Computed values

In2GaSb3 (space group P3m1); DFT-PBEsol; unit-cell parameter a: 4.517 Å; c-axis length: 11.08 Å
Sn2PtSSe5, 2D sheet; DFT-PBEsol; unit-cell parameter a: 3.741 Å; lattice parameter b: 19.31 Å; geometric thickness (center to center of the outermost atoms): 3.226 Å
NiCu (space group C2/m); DFT-PBEsol; unit-cell parameter a: 8.198 Å; lattice parameter b: 2.475 Å; c-axis length: 4.308 Å; density ρ: 9.429 g cm⁻³; mean distance to the closest neighbouring atom: 2.439 Å; conventional-cell β: 99.96 °
lanthanum copper oxytelluride (LaCuOTe) (space group No. 129); DFT-PBEsol; unit-cell parameter a: 4.135 Å; c-axis length: 9.177 Å; density ρ: 7.325 g cm⁻³; mean distance to the closest neighbouring atom: 2.501 Å; shortest interatomic contact: 2.380 Å; vs lab value: a = 4.181, c = 9.342 Å (Rietveld refinement of powder diffraction)
HfWN2 (space group No. 187); DFT-r2SCAN; unit-cell parameter a: 2.945 Å; c-axis length: 5.763 Å; density ρ: 14.97 g cm⁻³; mean distance to the closest neighbouring atom: 2.186 Å; mean nearest-neighbour (NN) distance of tungsten for a coordination number of 6: 2.141 Å
TiHfCN (space group No. 160); DFT-PBEsol; unit-cell parameter a: 3.123 Å; c-axis length: 15.26 Å
InAs, (001) film, about 14 Å thick; DFT-PBE; unit-cell parameter a: 4.058 Å; mean distance to the closest neighbouring atom: 2.836 Å; geometric thickness (center to center of the outermost atoms): 11.70 Å
ordered Hf0.25Zr0.75O2 (space group No. 115), La_Zr defect (site 1 of 2), x_La = 16.7%; DFT-PBEsol; unit-cell parameter a: 3.625 Å; c-axis length: 10.53 Å; mean distance between the dopant and its 4 nearest neighbours: 2.339 Å; change in average atomic volume: 4.598 %
rock-salt magnesium monosulfide (space group No. 225); DFT-r2SCAN; unit-cell parameter a: 5.204 Å; vs lab value: a = 5.19 Å (NaCl, 298 K)
InAlPAs (space group No. 25); DFT-PBEsol; unit-cell parameter a: 4.066 Å; lattice parameter b: 4.091 Å; c-axis length: 5.768 Å
IrCoGeSi (space group No. 4); DFT-r2SCAN; unit-cell parameter a: 4.592 Å; lattice parameter b: 4.724 Å; c-axis length: 4.757 Å; density ρ: 11.33 g cm⁻³; mean distance to the closest neighbouring atom: 2.321 Å; conventional-cell β: 91.25 °
CuPt-ordered GaP0.5As0.5; DFT-PBE; unit-cell parameter a: 3.980 Å; c-axis length: 19.50 Å; density ρ: 4.569 g cm⁻³; mean distance to the closest neighbouring atom: 2.413 Å; shortest interatomic contact: 2.388 Å
Cs2HgGeCl6 (space group No. 38); DFT-PBEsol; unit-cell parameter a: 10.46 Å; lattice parameter b: 7.476 Å; c-axis length: 7.504 Å
Ti3W3Al2C4 (space group No. 164), Nb_Ti defect (3-fold site), substituted fraction x = 1/12; DFT-PBE; unit-cell parameter a: 3.026 Å; c-axis length: 18.80 Å; mean distance between the dopant and its 3 nearest neighbours: 2.142 Å; change in average atomic volume: 0.263 %
Ba3SnTi2O9 (space group Cmm2); DFT-PBEsol; unit-cell parameter a: 5.662 Å; lattice parameter b: 16.99 Å; c-axis length: 4.099 Å
Cd2Zn2SeTe3 (space group No. 25); DFT-PBE; unit-cell parameter a: 4.428 Å; lattice parameter b: 8.901 Å; c-axis length: 6.321 Å; density ρ: 5.449 g cm⁻³; mean distance to the closest neighbouring atom: 2.655 Å; mean nearest-neighbour (NN) distance of cadmium for a coordination number of 4: 2.804 Å